HfTiO4 (hafnium titanate) (space group #5), (100)-oriented surface, 9.7-Å-thick slab by DFT-PBE → E_vac − E_CBM 4.51 eV
Sb4S3Te3, atomically thin sheet by PBE+D3(BJ) → E_vac − E_CBM 4.72 eV
Ti2N2ClBr (space group #160), atomically thin sheet, 1-layer by revPBE (remark: doubtful) → E_vac − E_CBM 5.05 eV
SnSb2Te4 (space group #166), atomically thin sheet, 1-layer by HSEsol → E_vac − E_CBM 4.35 eV
wurtzite SiGe(10-10) slab, d_slab = 13.5 Å, hydrogen termination by DFT-PBEsol → E_vac − E_CBM 3.69 eV
CaF2 (calcium fluoride), thin (111)-oriented layer, approximately 9 Å thick, with Cl on the outermost F sites by MS2 → E_vac − E_CBM 2.92 eV
CdCl2 (space group R-3m), sheet, 2 layers by HSE06@PBE → E_vac − E_CBM 3.89 eV
Cu2ClBr (space group Pmc21), (010) surface, 13.2 Å film by DFT-PBE → E_vac − E_CBM 3.66 eV
SnS (space group Pnma), (010) surface, 6.0 Å film by WC → E_vac − E_CBM 4.14 eV; vs experimental value: SnS (Pnma): electron affinity = 3.65 eV (single crystal, 300 K, XPS and IPES)
trigonal tellurium(0001) slab (space group #152), 11.9-Å-thick slab by DFT-PBE → E_vac − E_CBM 5.29 eV; vs experimental value: Te (P3121): electron affinity = 4.6 eV
Ga2Al2P3As(010) slab (space group #8), 7.9-Å-thick slab by DFT-r2SCAN → E_vac − E_CBM 4.14 eV
wurtzite aluminum antimonide(11-20) slab, 10.9-Å-thick slab by PBEsol+D3(BJ) → E_vac − E_CBM 3.97 eV; vs experimental value: AlSb (zincblende, F-43m): electron affinity = 3.65 eV
YScAlN3(11-20) slab (space group #156), 9.6-Å-thick slab by DFT (LDA) → E_vac − E_CBM 2.55 eV
O3-type sodium chromium disulfide(11-20) slab, 7.1-Å-thick slab by DFT-PBEsol → E_vac − E_CBM 3.92 eV
PbZrS2F2, atomically thin sheet by DFT-PBEsol (remark: doubtful) → E_vac − E_CBM 4.75 eV
HfSiO4 (hafnium orthosilicate) (space group #216), (110)-oriented surface, 8.7-Å-thick slab by DFT-PBE → E_vac − E_CBM 5.16 eV
layered hexagonal aluminum nitride(11-20) slab, 9.9-Å-thick slab by DFT-HSE06 → E_vac − E_CBM 2.34 eV; vs experimental value: AlN (wurtzite, P63mc): electron affinity = 1.9 eV (298 K)
GaBN2(11-20) slab (space group #156), 8.6-Å-thick slab by vdW-DF-cx → E_vac − E_CBM 3.02 eV
SrCaTe2(110) slab (space group #123), 16.2-Å-thick slab by PBEsol+D3(BJ) → E_vac − E_CBM 2.59 eV
rock-salt SrTe (space group Fm-3m), (110) surface, 11.7 Å film by vdW-DF → E_vac − E_CBM 2.16 eV; vs experimental value: SrTe (Fm-3m): electron affinity = 2.4 eV (temperature dependence of conductivity and thermionic emission)
Mg2CdZn2S5(11-20) slab (space group #160), 3.9-Å-thick slab by HSEsol → E_vac − E_CBM 3.24 eV
α-aluminium hydride(11-20) slab, 4.4-Å-thick slab by DFT-PBEsol → E_vac − E_CBM 3.43 eV
CaC2-type barium peroxide(001) slab, 6.9-Å-thick slab by DFT-r2SCAN → E_vac − E_CBM 1.63 eV
MgZn4SeTe4(100) slab (space group #44), 6.5-Å-thick slab by DFT-PBEsol → E_vac − E_CBM 3.64 eV
MgCdZnO3 (space group P3m1), (11-20) surface, 10.1 Å film by DFT-PBEsol → E_vac − E_CBM 4.50 eV
MoSSe (space group C2/m), sheet, 2 layers by PBE+D3(BJ) → E_vac − E_CBM 4.10 eV
4H-silicon carbide(10-10) slab, d_slab = 5.4 Å, hydrogen termination by DFT-r2SCAN → E_vac − E_CBM 1.72 eV
GaAlP2(11-20) slab (space group #160), 5.8-Å-thick slab by DFT-PBEsol → E_vac − E_CBM 5.12 eV
CdHgTe2, thin (11-20)-oriented layer, ~7 Å thick ({110} of the parent cubic lattice), outermost Te replaced by Se by HSE06@PBE → E_vac − E_CBM 4.58 eV
WSSe, neutral W vacancy (VW) in a sheet, 36 atoms/cell by DFT-PBEsol (remark: doubtful) → E_vac − E_CBM 4.77 eV
SnS2 (space group Fd-3m), (001) surface, 10.3 Å film by DFT-HSE06 → E_vac − E_CBM 4.81 eV; vs experimental value: SnS2 (2H polytype, hexagonal layered, P-3m1): electron affinity = 4.16 eV (single crystal, (001) face, 300 K, IPES and XPS secondary electron cut-off)
cassiterite (stannic oxide), (100)-oriented surface, 4.8-Å-thick slab by DFT-r2SCAN → E_vac − E_CBM 6.17 eV; vs experimental value: SnO2 (P42/mnm): electron affinity = 4.3 eV